Calculated properties

## Al6MgO10 [#8], temperature: 1600
PET-MAD, by classical dynamics results
average linear CTE (300–1600 K, MD with a universal MLIP): 9.8 ×10⁻⁶ K⁻¹

## C49 HfSi2 [Cmcm]
r2SCAN+rVV10 results
volume: 16.1 Å3/atom
expt.: volume 16.23 Å³/atom (diffraction)